{"formula": "hafnium zirconium oxide HfZr3O8", "sg": "C2/m", "case": "under uniaxial strain of -4.5% in the [010] direction", "xc": "GGA-PBEsol", "atomic volume [Å³/atom]": 12.4}
{"formula": "O6Si2Sn", "sg": "C2", "case": "under uniaxial strain of +1% in the [100] direction", "xc": "rigid-ion Morse (force field)", "strain energy [meV/atom]": 0.206, "tension-positive uniaxial stress [GPa]": 0.495}
{"formula": "WMo", "sg": "Ama2", "case": "-0.8% biaxial strain in the (010) plane", "xc": "optB88-vdW", "electronic density of states near the Fermi level (within about 0.2 eV) [states/eV per atom]": 0.434}
{"formula": "MoPt2-type Pt2V", "case": "under biaxial strain of +2.4% in the (100) plane", "xc": "r2SCAN meta-GGA", "longest V bond length in the first coordination shell [Å]": 2.924, "out-of-plane strain normal to (100) [%]": -1.290}
{"formula": "Au-Ag-Sn compound AuAg2Sn3", "sg": "Fmm2", "case": "under uniaxial strain of -1% in the [100] direction", "xc": "PBE+D3(BJ)", "electronic density of states near the Fermi level (within about 0.2 eV) [states/eV per atom]": 0.349, "strain energy [meV/atom]": 0.641, "tension-positive uniaxial stress [GPa]": -0.920}
{"formula": "Pb3S2Se", "sg": "P-3m1", "case": "under uniaxial strain of -0.75% in the [0001] direction", "xc": "GGA-PBE", "min. optical phonon freq. at Γ (imag. as negative) [cm^-1]": 31.01}
{"formula": "Sc-Ti-V compound ScTi6V", "sg": "P-6m2", "xc": "PET-OMAD-S (machine-learned potential)", "modulus of rigidity (Hill average) [GPa]": 46.99, "Hill-averaged Young's modulus [GPa]": 122.6, "elastic constant C11 [GPa]": 170.0, "elastic constant C12 [GPa]": 72.92, "elastic constant C13 [GPa]": 65.74, "elastic constant C33 [GPa]": 191.9}
{"formula": "O6PbSb2", "sg": "P-31m", "case": "under biaxial strain of +0.8% in the (10-10) plane", "xc": "HSE06@PBE", "computed minimum direct energy gap [eV]": 3.675}
{"formula": "magnesium zinc oxide MgZn2O3", "sg": "C2/m", "case": "under biaxial strain of +1.5% in the (001) plane", "xc": "GGA-PBEsol", "strain energy [meV/atom]": 4.281, "avg. in-plane stress (+ = tension) [GPa]": 4.914}
{"formula": "CoZnOTe", "sg": "P3m1", "xc": "CHGNet 0.3.0 (machine-learned potential)", "atomic volume [Å³/atom]": 18.5}
{"formula": "diamond cubic Sn", "xc": "LAK", "atomic volume [Å³/atom]": 38.2, "experiment": "volume = 34.19 Å³/atom (diffraction)"}
{"formula": "TiCrAlC", "sg": "P3m1", "case": "-1.5% uniaxial strain along [0001]", "xc": "GGA-PBEsol", "atomic volume [Å³/atom]": 12.0}
{"formula": "Pd-Ni compound PdNi", "sg": "Pmmn", "case": "opposite spins on successive (010) layers", "xc": "revPBE", "remark": "doubtful: it includes the strain energy of another functional's geometry", "total energy relative to the FM-initialised calculation [meV per Ni atom]": 101.5}
{"formula": "hafnium tantalum silicide HfTaSi4", "sg": "F222", "case": "sheared by +2.4% between the [100] and [010] axes", "xc": "GGA-PBE", "electronic density of states near the Fermi level (within about 0.2 eV) [states/eV per atom]": 0.230, "strain energy [meV/atom]": 3.018, "shearing stress [GPa]": 2.614}
{"formula": "C2Hf2NZr", "sg": "I4mm", "xc": "PET-MAD-S 1.6 (machine-learned potential)", "elastic constant C44 [GPa]": 143.7, "ν_VRH": 0.192, "polycrystalline longitudinal elastic wave velocity vl [km/s]": 6.321, "shear sound speed (polycrystalline) [km/s]": 3.903, "θD^el [K]": 553.6}
{"formula": "BrClTeV", "sg": "Imm2", "xc": "rSCAN", "electronic density of states near the Fermi level (within about 0.2 eV) [states/eV per atom]": 0.472, "⟨vF⟩ [10⁵ m/s]": 2.898, "spin polarisation in the vicinity of the Fermi level [%]": 87.82, "highest spin moment of any atom [μB]": 2.012}
{"formula": "sodium lithium oxide NaLi7O4", "sg": "Cm", "xc": "SevenNet-l3i5+D3(BJ) (machine-learned potential)", "remark": "without LO-TO splitting", "highest optical phonon frequency at Γ [cm^-1]": 646}
{"formula": "tantalum niobium vanadium oxide TaNb2VO10", "sg": "Pm", "case": "under an applied pressure of 3 GPa", "xc": "PBE+U", "electron band mass [m₀]": 1.04}
{"formula": "titanium vanadium chloride TiVCl6", "sg": "P-31m", "case": "+1.6% axial strain along [0001] at fixed cross-section", "xc": "vdW-DF-cx", "electronic density of states near the Fermi level (within about 0.2 eV) [states/eV per atom]": 0.641, "spin polarisation in the vicinity of the Fermi level [%]": 67.61, "highest spin moment of any atom [μB]": 1.898}
{"formula": "tetragonal BaO3Ti", "sg": "P4mm", "case": "under uniaxial strain of -2.4% in the [110] direction", "xc": "GW (G0W0 from PBE)", "computed VBM–CBM gap [eV]": 3.37, "experiment": "unstrained BaO3Ti (tetragonal, P4mm): band gap = 3.3 eV"}
{"formula": "AlB2N2P", "sg": "P3m1", "xc": "MACE-MPA-0 (machine-learned potential)", "elastic constant C44 [GPa]": 87.16, "ν_VRH": 0.296, "Vickers hardness (empirical model) [GPa]": 13.90, "polycrystalline longitudinal elastic wave velocity vl [km/s]": 10.01, "shear sound speed (polycrystalline) [km/s]": 5.390, "θD^el [K]": 848.9}
{"formula": "CGe3Si3Sn", "sg": "Amm2", "case": "under uniaxial strain of +1% in the [010] direction", "xc": "PET-OMat-S (machine-learned potential)", "atomic volume [Å³/atom]": 19.3}
{"formula": "wurtzite ZnS", "sg": "P63mc", "case": "-2% biaxial strain in the (0001) plane", "xc": "Stillinger-Weber (force field)", "atomic volume [Å³/atom]": 19.4, "experiment": "unstrained ZnS (P63mc): volume = 19.81 Å³/atom (diffraction)"}
{"formula": "indium oxide In2O3", "sg": "P-3m1", "xc": "LDA+U", "atomic volume [Å³/atom]": 12.0, "experiment": "In2O3 (R-3c): volume = 12.61 Å³/atom (diffraction)"}
{"formula": "titanium chromium nitride TiCrN2", "sg": "P-3m1", "case": "(0001) in-plane biaxial strain of +1%, no out-of-plane cell relaxation", "xc": "GGA-PBEsol", "electronic density of states near the Fermi level (within about 0.4 eV) [states/eV per atom]": 0.592, "spin polarisation in the vicinity of the Fermi level [%]": 31.71, "highest spin moment of any atom [μB]": 2.394, "strain energy [meV/atom]": 3.409, "avg. in-plane stress (+ = tension) [GPa]": 6.361}
{"formula": "GaInSSe", "sg": "P-6m2", "xc": "r2SCAN+rVV10", "remark": "doubtful: it includes the strain energy of another functional's geometry", "enthalpy of formation [eV atom⁻¹]": -0.67}
{"formula": "R-Nb2O5", "case": "under biaxial strain of -1% in the (001) plane", "xc": "GGA-PBE", "remark": "doubtful: the pseudopotential, basis or grid may have caused an error", "lattice parameter a [Å]": 12.78, "lattice parameter b [Å]": 3.796, "c-axis length [Å]": 4.069, "ρ [g/cc]": 4.474, "mean nearest-neighbour distance [Å]": 1.839, "shortest Nb nearest-neighbour distance [Å]": 1.752, "experiment": "unstrained Nb2O5 (monoclinic): density = 4.6 g/cm³"}
{"formula": "Hf4SO7", "sg": "P1", "case": "+1% uniaxial strain along [010]", "xc": "SevenNet-l3i5 (machine-learned potential)", "strain energy [meV/atom]": 0.608, "tension-positive uniaxial stress [GPa]": 1.628}
{"formula": "body-centered cubic Li", "xc": "GGA-PBEsol", "electronic density of states near the Fermi level (within about 0.2 eV) [states/eV per atom]": 0.482, "⟨vF⟩ [10⁵ m/s]": 8.329, "modulus of rigidity (Hill average) [GPa]": 4.18, "Hill-averaged Young's modulus [GPa]": 11.36, "elastic constant C11 [GPa]": 14.49, "elastic constant C12 [GPa]": 13.05, "experiment": "shear modulus = 4.3 GPa (bcc), Young's modulus = 11.5 GPa (bcc), C11 = 13.42 GPa (bcc, single crystal, 298 K, adiabatic), C12 = 11.4 GPa (300 K)"}
{"formula": "tungsten molybdenum rhenium sulfide WMo2ReS8", "sg": "Pmm2", "case": "+2.4% axial strain along [010] at fixed cross-section", "xc": "r2SCAN meta-GGA", "computed VBM–CBM gap [eV]": 0.00}
{"formula": "BiSbSeTe2", "sg": "C2/m", "xc": "DFT-LDA", "remark": "doubtful: the gap is so narrow that the bands may be crossed or inverted", "computed minimum direct energy gap [eV]": 0.022}
{"formula": "magnesium zinc selenide Mg3ZnSe4", "sg": "Cmmm", "xc": "GGA-PBEsol", "ρ [g/cc]": 4.775, "mean nearest-neighbour distance [Å]": 2.680, "lattice parameter a [Å]": 7.637, "lattice parameter b [Å]": 10.84, "c-axis length [Å]": 3.816, "average distance from the Se site to its 6 nearest neighbors [Å]": 2.703}